Computed values

Task: estimate the DFT-PBE result for a sheet of Ge4SSeTe2 (+1% biaxial strain in its plane) (remark: doubtful).
Answer: IP 4.53 eV

Task: estimate the PET-OMat-S (machine-learned potential) result for cubic niobium nitride in Fm3̄m.
Answer: G_VRH 67.19 GPa, Young's modulus E in the Hill approximation 186.0 GPa, C11 543.3 GPa, C12 130.2 GPa, C44 24.12 GPa and isotropic Poisson ratio (VRH) 0.384
Experiment gives it a shear modulus of 165 GPa (Voigt average of elastic constants measured by neutron scattering), a Young's modulus of 360 GPa (cubic, 298 K), a C11 of 608 GPa (295 K, neutron scattering), a C12 of 134 GPa (295 K, neutron scattering), a C44 of 117 GPa (295 K, neutron scattering) and a Poisson's ratio of 0.26 (sound velocity).

Task: estimate the MACE-MPA-0 (machine-learned potential) result for monoclinic yttrium gallium aluminum nitride (YGaAlN₃) in Cm.
Answer: volume 13.0 A^3/atom

Q: What does DFT-r2SCAN give for orthorhombic CsAsBr₄ in Cmmm?
A: The heat of formation is -1.01 eV atom⁻¹.